DFT results

In experiments on unstrained Ga2O3 (monoclinic beta, C2/m), the highest zone-centre phonon is 766.9 cm⁻¹ (single crystal, 293 K, polarized micro-Raman). At the PBEsol level, beta-gallium(III) oxide (C2/m) (-1% equibiaxial strain in (001)) (remark: without LO-TO splitting) shows a top zone-centre optical mode of 740 cm^-1.